Simulation summary

| formula | symmetry | lab value | functional | theoretical smallest direct gap [eV] |
|---|---|---|---|---|
| θ-Al2O3 | C2/m | Al2O3 (α, R-3c): band gap 8.8 eV (direct) | DFT (PBEsol) | 4.827 |
| orthorhombic germanium monosulfide | - | smallest direct gap 1.6 eV (single crystal, room-temperature absorption) | GW (G0W0@PBE) | 1.522 |